DFT results

## chalcopyrite AgAlTe2, substitutional Fe on the Al site (FeAl), on 1 of 8 sublattice sites
WC results
remark: doubtful: it includes the strain energy of another functional's geometry
substitutional energy: 2.10 eV

## Ba2Mg2BiAsH2 [P21/m]
PET-OMAD-S (machine-learned potential) results
Debye temperature ΘD from the average sound velocity: 213.8 K

## GaMgNiSr [R3m]
SevenNet-l3i5 (machine-learned potential) results
average volume per atom: 23.0 Å³ per atom

## HfIn4Pd5 [P4/mmm]
r2SCAN results
a-axis length: 3.329 Å
lattice parameter c: 15.99 Å
ρ: 10.97 g/cm³
mean nearest-neighbour (NN) spacing: 2.823 Å
shortest interatomic distance d_min: 2.784 Å

## LaAgZn2 [Fm-3m], (110) surface, 9.7 Å film
HISS results
remark: doubtful: it includes the strain energy of another functional's geometry
surface energy σ: 0.91 J m-2

## ZrTe2 [R-3m], sheet, 1 layer
MS-PBEl results
remark: doubtful: it includes the strain energy of another functional's geometry
heat of formation: -0.93 eV/atom

## Ag4In5 [C2/m], Pb substituting for In (10-fold site), 1 in 15
PBEsol results
DOS within ~0.4 eV of EF: 0.327 states/eV per atom

## CeHRuSi(100) surface [P4/nmm], film thickness 8.3 Å
BEEF-vdW results
remark: doubtful
work function: 3.91 eV

## Ge2La3Pt4(001) surface [C2/m], film thickness 16.5 Å
r2SCAN results
mean nearest-neighbour (NN) spacing: 2.645 Å
slab thickness between the outermost nuclei: 14.01 Å
shortest interatomic distance d_min: 2.400 Å

## HfP2Sr(11-20) surface [R3m], film thickness 9.6 Å
PBEsol results
surface energy σ: 1.11 J m-2

## mcbirneyite (Cu3O8V2), substitutional Fe on the vanadium site (Fe_V), on 1 of 4 sublattice sites
HSE06 results
remark: doubtful: the cells may be in different spin or electronic states, so their differences needn't come from the stated change
calculated widest band gap in the vicinity of the Fermi level: 1.630 eV
calculated highest occupied to lowest unoccupied eigenvalue gap: 1.630 eV
total spin magnetic moment of the cell: 1 μB
largest local magnetic moment (spin contribution): 2.515 μB
experiment: undoped Cu3O8V2 (P-1): band gap = 2.18 eV (powder, diffuse reflectance)

## Se6TaTiZr [R3], 2D sheet, 1L nanosheet
vdW-DF-cx results
remark: doubtful: it includes the strain energy of another functional's geometry
heat of formation: -1.04 eV/atom

## Hf2CuSi4 [Cmcm], (001) surface, 7.3 Å film
HSE06 results
DOS within ~0.2 eV of EF: 0.336 states/eV per atom

## Ta2W(11-20) surface [P-3m1], film thickness 9.1 Å
HSE06 results
calculated band gap Eg: 0.00 eV

## Hf3Pt [Pm-3n]
PBEsol results
average volume per atom: 18.9 Å³ per atom

## N2SU2 [P-3m1], neutral missing U atom (VU), 30-atom cell, chemical potentials of the pure elements
PBEsol results
defect formation enthalpy ΔHf: 4.43 eV